K₂SnSeTe [P2₁/m, No. 11] by r²SCAN => E_form -1.0 eV atom⁻¹
KNiSO₄ [C2/m, No. 12] by PBE+U => E_form -1.5 eV atom⁻¹
TaAgCu4 [F-43m] by SevenNet-l3i5 (machine-learned potential) => E_form 0.1 eV atom⁻¹
KTlCdSnTe4 [I222] by GGA-PBEsol => E_form -0.4 eV atom⁻¹
ordered Cd₀.₈Zn₀.₂O [R3m, No. 160] by WC (remark: doubtful: it includes the strain energy of another functional's geometry) => E_form -1.0 eV atom⁻¹
CdHgZn2S4 [Aem2] by GGA-PBEsol => E_form -0.6 eV atom⁻¹
RhSeSO₈ [Cm, No. 8] by DFT-LDA (remark: doubtful: it includes the strain energy of another functional's geometry) => E_form -1.0 eV atom⁻¹
Hf₂OsIn [P4/mmm, No. 123] by WC (remark: doubtful: it includes the strain energy of another functional's geometry) => E_form -0.4 eV atom⁻¹
TiAg₅ [Cmmm, No. 65] by GGA-PBEsol => E_form 0.1 eV atom⁻¹
BaAgAuSiTe₃Se [P1, No. 1] by SCAN (remark: doubtful: it includes the strain energy of another functional's geometry) => E_form -0.7 eV atom⁻¹
ordered TiNi₂In₀.₅Ga₀.₅ [P4/mmm, No. 123] by r²SCAN => E_form -0.3 eV atom⁻¹
Al₃NiRu [P3m1, No. 156] by HSE => E_form -0.6 eV atom⁻¹
CaScS₂ [R3̄m, No. 166] by SCAN => E_form -2.3 eV atom⁻¹
Hf₃TaSiGe [Ama2, No. 40] by PET-OMat-S (machine-learned potential) => E_form -0.6 eV atom⁻¹
RuGe [Pnma, No. 62] by HSE (remark: doubtful: it includes the strain energy of another functional's geometry) => E_form -0.4 eV atom⁻¹
Sc₆RuSe₂ [P6̄2m, No. 189] by GGA-PBEsol => E_form -0.9 eV atom⁻¹
VAu₅As [P4/mmm, No. 123] by HSE (remark: not the ground state) => E_form 0.0 eV atom⁻¹
CsAg₂TlSe₂ [P3̄m1, No. 164] by GAM => E_form -0.4 eV atom⁻¹
LuFeSi [P4/nmm] by MACE-MPA-0 (machine-learned potential) => E_form -0.7 eV atom⁻¹
C₃H₇NO₂S [P2₁2₁2₁, No. 19] by rVV10 => E_form -0.5 eV atom⁻¹ [measured: formation enthalpy = -534.1 kJ/mol (quoted from NIST WebBook)]
NbO [P4/nmm] by RPA@r2SCAN => E_form -1.8 eV atom⁻¹ [measured: NbO (Pm-3m): formation enthalpy = -99.9 kcal/mol (298 K)]
MgCu₂SiSe₄ [I4̄2m, No. 121] by rev-vdW-DF2 => E_form -0.5 eV atom⁻¹
BaCd₂ [P6/mmm, No. 191] by r²SCAN (remark: doubtful: it relaxed to a cell whose proportions differ from the given one's by over 8%) => E_form -0.4 eV atom⁻¹
Hf2CrN [P63/mmc] by GGA-PBEsol (remark: not the ground state) => E_form -0.7 eV atom⁻¹
MgCoAgIn [P4̄2m, No. 111] by r²SCAN => E_form 0.0 eV atom⁻¹
AuPd₃ [Cmmm, No. 65] by HSE (remark: doubtful: it relaxed to a cell whose proportions differ from the given one's by over 8%) => E_form -0.1 eV atom⁻¹
SrZrO3 [R-3c] by HSE => E_form -3.5 eV atom⁻¹ [measured: SrZrO3 (Pnma): formation enthalpy = -422.6 kcal/mol (298 K)]
Sc4Sb2PTe [P4/mmm] by GGA-PBEsol => E_form -1.1 eV atom⁻¹
Ti2TaCo [Ama2] by GGA-PBEsol => E_form -0.2 eV atom⁻¹
Si3N [Cmmm] by rev-vdW-DF2 => E_form 0.6 eV atom⁻¹
NiO2 [P42/mnm] by RPA@r2SCAN => E_form -0.6 eV atom⁻¹
VPt5Ag2 [I4/mmm] by r²SCAN => E_form -0.3 eV atom⁻¹